DFT results

LiSbTeO6 in R3; r²SCAN; average volume per atom: 11.0 Å³ per atom
hexagonal YSiB in P6̄m2; G₀W₀@r²SCAN; hot-electron lifetime at 2 eV (G0W0): 14.5 fs; inelastic mean free path (IMFP) of 2 eV electrons from G₀W₀: 10.3 nm; inelastic mean free path (IMFP) of 5 eV electrons from G₀W₀: 1.6 nm; hot-hole lifetime at 2 eV (G0W0): 15.1 fs; inelastic mean free path (IMFP) of 2 eV holes from G₀W₀: 7.9 nm
rock-salt YAs in Fm-3m; GGA-PBEsol; smallest principal value of the phonon-limited resistivity tensor at 300 K: 20.85 μΩ·cm; electrical resistivity anisotropy ratio (max/min): 1.00; electron-phonon resistivity at 77 K in the Ziman approximation: 2.58 μΩ·cm; temperature coefficient of resistivity (TCR) due to electron-phonon scattering at 300 K: 0.373 % per K; Drude transport lifetime τtr at T = 300 K: 36.1 fs; unscreened plasma energy ħω_p calculated with the PBEsol functional: 2.55 eV
rhombohedral AlGeP in R3m; r²SCAN; lattice contribution to the thermal conductivity along a at 300 K (Boltzmann transport, r2SCAN functional): 54.81 W/(m·K); lattice thermal conductivity along the b axis at 300 K (BTE, r2SCAN): 54.81 W/(m·K); lattice thermal conductivity along [001] at 300 K obtained by solving the BTE with r2SCAN force constants: 27.27 W/(m·K); phonon MFP at 50% of cumulative κL at 300 K from the Boltzmann transport equation with r2SCAN: 157.4 nm; mean κ_lat at 300 K with no phonon–isotope scattering (r2SCAN phonon BTE): 49.10 W/(m·K); four-phonon contribution to the total scattering rate of heat-carrying phonons at 300 K (BTE, r2SCAN): 7.1 %
beta-BiTaO₄; r²SCAN; lattice contribution to the thermal conductivity at 300 K, maximized over direction (Boltzmann equation, r2SCAN functional): 2.40 W/(m·K)
Zr2Co in I4/mcm; r²SCAN; average volume per atom: 18.6 Å³ per atom [experiment: volume 18.62 Å³/atom (diffraction)]
hexagonal Hf₂RuAl₃ in P6₃/mmc; r²SCAN; density ρ: 8.94 g cm⁻³; formation energy with respect to competing phases: -21 meV per atom; crystal binding energy relative to isolated atoms: 5.62 eV per atom; N(EF): 0.58 per eV per atom
Sr2Zn2As3 in C2/m; r²SCAN, of the electrons alone, at long wavelengths; optical anisotropy Δn: 0.241; index of refraction (n): 3.338
tetragonal Li₂CoGa₈ in P4/mmm; r²SCAN; modulus of rigidity: 35 GPa; modulus of elasticity in tension: 89 GPa
Sr2RuNbO6 in P21/c; r²SCAN; average volume per atom: 12.6 Å³ per atom
Nb₄SiC₃ MAX phase; r²SCAN; magnetic moment per atom: 0.00 μB/atom
(311) MgSc₂S₄ thiospinel surface; r²SCAN; surface formation energy: 0.81 J/m^2